Simulation summary

Q: What does r2SCAN+U give for tetragonal Co2Ba2CsF11 (I4/mmm)?
A: The volume is 17.1 Å³/atom.

Task: estimate the r²SCAN result for orthorhombic K2GeAs2 (Ibam).
Answer: volume 30.9 Å³/atom
When K2GeAs2 (Ibam) is measured, the volume is 30.58 Å³/atom (diffraction).